| crystal | space group | case | method | remark | volume per atom [A^3/atom] | experiment |
|---|---|---|---|---|---|---|
| gallium(II) oxide | Imm2 | - | HSE | - | 16 | - |
| ordered Cs2.5K0.5Sb | P-6m2 | - | GGA-PBEsol | - | 51 | - |
| W3Mo4 | Fmm2 | - | EAM (force field) | - | 16 | - |
| V3CoN2 | P63/mmc | - | r²SCAN | doubtful | 10 | - |
| Zr5S8 | R-3m | - | r²SCAN | - | 21 | - |
| magnesium monoxide | - | - | LDA | - | 9 | volume 9.34 Å³/atom (diffraction) |
| USSe | Pnma | +1.5% uniaxial strain along [100] | CHGNet 0.3.0 (machine-learned potential) | - | 22 | - |
| V4O9 | Pnma | uniaxially strained by +0.5% along [010] | HSE | doubtful: the cell isn't fully relaxed | 12 | unstrained V4O9 (Pnma): volume 11.76 Å³/atom (diffraction) |
| Ga3B3As4Bi2 | P3m1 | - | SevenNet-l3i5 (machine-learned potential) | - | 21 | - |
| K2TaCl6 | Fm-3m | -0.5% biaxial strain in the (110) plane | GGA-PBEsol | - | 26 | unstrained K2TaCl6 (Fm-3m): volume 27.72 Å³/atom (293 K, diffraction) |
| RaPtCl6 | R-3m | +0.75% (0001) biaxial strain | SG4 | - | 27 | - |
| L10 AuCu | P4/mmm | - | rev-vdW-DF2 | - | 15 | volume 14.39 Å³/atom (diffraction) |
| Mn5Fe | Cm | - | PET-OMat-S (machine-learned potential) | - | 11 | - |
| AlSiO3 | P-31m | uniaxially strained by +1% along [1-100] | r²SCAN | - | 11 | - |
| Mo4AuGeC2 | P-6m2 | - | LDA | - | 13 | - |
| SrAuGe2 | Cmcm | - | GGA-PBEsol | - | 22 | - |
| C4O2Se4 | P21/c | +1.5% (010) biaxial strain | r2SCAN+D4 | - | 20 | - |
| K5HF4 | R-3m | - | PET-MAD-S 1.6 (machine-learned potential) | - | 19 | - |
| Sr2In2Se5 | Ima2 | - | SevenNet-0 (machine-learned potential) | - | 31 | - |
| HfV2N2 | Immm | - | HSE | - | 11 | - |
| Ag2MgSiSeTe3 | Cm | - | GGA-PBEsol | - | 29 | - |
| In5GaP4Sb2 | Cm | -0.8% (001) biaxial strain | GGA-PBEsol | - | 27 | - |
| rock-salt germanium(II) selenide | - | - | SCAN | - | 22 | GeSe (Pnma): volume 22.91 Å³/atom (diffraction) |
| BaSrCaPbSe4 | P1 | - | GGA-PBEsol | doubtful: it relaxed to a cell whose proportions differ from the given one's by over 8% | 30 | - |